Computed values

Compound, Space group, System, Theory, Remark, Result, observed
Bi2Te2S, R-3m, +1.6% biaxial strain in the (0001) plane, r²SCAN, -, calculated band gap 0.15 eV, "unstrained Bi2Te2S (R-3m): band gap = 0.22 eV (polycrystal, from the Seebeck coefficient against temperature)"
Mg2Zn3O5, R3m, -, MACE-MPA-0 (machine-learned potential), -, elastic constant C44 38.02 GPa, -
tiemannite (mercury selenide), -, "(111) biaxial strain, ε = +2.4%", PBE, -, lattice constant a 6.323 Å; density 7.353 g/cm³; mean distance to the nearest neighbour 2.718 Å; shortest distance from Hg to its first shell of neighbours 2.718 Å; longest distance from Hg to its first shell of neighbours 2.746 Å; strain normal to the (111) plane -1.844 %, "unstrained HgSe (F-43m): a = 6.082 Å (298 K); unstrained HgSe (tiemannite, F-43m): density = 8.266 g/cm³"
In2AlGaP3As, Pmm2, at 2 GPa, r²SCAN, -, volume 22.9 Å³/atom, -
Sn3SSe5, P3m1, -, PBE, -, calculated smallest direct gap 0.798 eV, "Sn3SSe5 (alloy, P-3m1): optical gap = 1.41 eV (300 K, piezoreflectance)"
LaBiAl2O6, R32, -, PBEsol, -, formation energy -2.83 eV/atom, -
MgSnO2, Imma, Imm2 ordering, TPSS, -, calculated band gap 1.90 eV, -
ScAlO3 (scandium aluminate), R3c, -, PBEsol, doubtful, electron effective mass 2.77 m_e, -
orthorhombic magnesium germanium nitride, -, +2% [010] uniaxial strain, PBEsol, -, longest distance from Ge to its first shell of neighbours 1.878 Å; mean transverse strain -0.666 %, -
K2NiF4-type Ca2SiO4, I4/mmm, -, PBEsol, -, energy relative to the Pnma structure 115.8 meV/atom, -
rutile (titanium dioxide), -, "-2.4% [001] uniaxial strain, lateral dimensions fixed", GW (G0W0@PBE), -, calculated band gap 3.20 eV, "unstrained TiO2 (rutile, P42/mnm): band gap = 3.03 eV (direct forbidden)"
Ga3PAsSb, Cm, -, PET-OMat-S (machine-learned potential), -, shear modulus (Hill average) 37.63 GPa; Young's modulus (Hill average) 92.62 GPa; Poisson's ratio (Hill average) 0.231; Vickers hardness (empirical estimate) 5.682 GPa; longitudinal speed of sound in a polycrystal 4.683 km/s; transverse speed of sound in a polycrystal 2.771 km/s, -
Si3Ge2Sn, P3m1, "(0001) biaxial strain, ε = -0.5%", B3LYP, -, calculated band gap 1.47 eV, -
Ni2Ge (dinickel germanide), P6_3/mmc, -, LDA, -, volume 11.0 Å³/atom, -
Al4AsSb3, Cm, -, RPBE, -, hole mass (harmonic mean over directions) 0.202 m_e, -
K4ZnP2, R-3m, -, PBE, -, calculated band gap 0.95 eV, -
CdZn2Ga2O6, R3m, -, HSE03, -, calculated band gap 1.55 eV, -
B4AlSbAs4, Cm, -, PBE, -, volume 16.6 Å³/atom, -
V2TaNbO8, Immm, -0.8% [001] uniaxial strain, PBE, -, "density of states within about 0.4 eV of the Fermi level 0.519 states/eV per atom; spin polarisation near the Fermi level 88.04 %; largest spin moment on one atom 1.675 μB; energy relative to the unstrained cell 0.928 meV/atom; uniaxial stress, positive in tension -2.544 GPa", -
Ti3W9Al4, C2, -, EAM (force field), without LO-TO splitting, highest zone-center phonon 377 cm-1, -
Ti3Co3Ge2Si, P-6, -, MACE-MPA-0 (machine-learned potential), -, volume 13.5 Å³/atom, -
Nb2TiVO8, Cm, -, PBEsol, -, volume 12.5 Å³/atom, -
H2NiSO5, C2/c, -1% [001] uniaxial strain, PBE, -, volume 9.8 Å³/atom, "unstrained H2NiSO5 (C2/c): volume = 9.52 Å³/atom (273 K, diffraction)"
vanadium dioxide(R), -, -, PBEsol, -, density 4.777 g/cm³; mean distance to the nearest neighbour 1.904 Å; lattice constant a 4.536 Å; lattice constant c 2.802 Å; mean distance from the V site to its 6 nearest neighbours 1.909 Å, "density = 4.65 g/cm³ (C4 (rutile type)), a = 4.54 Å (rutile, X-ray diffraction)"